Compound & Space group & System & experiment & Method & Remark & Result \\
\hline
BiSbS$_{3}$ & - & isolated sheet, biaxially strained in plane by +2.4% & - & DFT-PBEsol & - & computed band gap 0.56 eV \\
RuFe$_{3}$Si$_{4}$ & R3 & -1% equibiaxial strain in (0001) & - & DFT-PBE & doubtful: the gap is so narrow that the bands may be crossed or inverted & computed band gap 0.11 eV \\
ZrSeTe & - & isolated sheet & - & DFT (LDA) & - & density of states within about 0.2 eV of the Fermi level 0.289 states/eV per atom \\
CsCl-type TiRu & - & at a pressure of 10 GPa & TiRu (Pm-3m) at ambient pressure: a = 3.06 Å & DFT-PBEsol & - & lattice constant a 3.005 Å; density 9.116 g/cm³; mean distance to the nearest neighbour 2.602 Å; shortest distance from Ti to its first shell of neighbours 2.602 Å; longest distance from Ti to its first shell of neighbours 2.602 Å; change in volume -3.867 % \\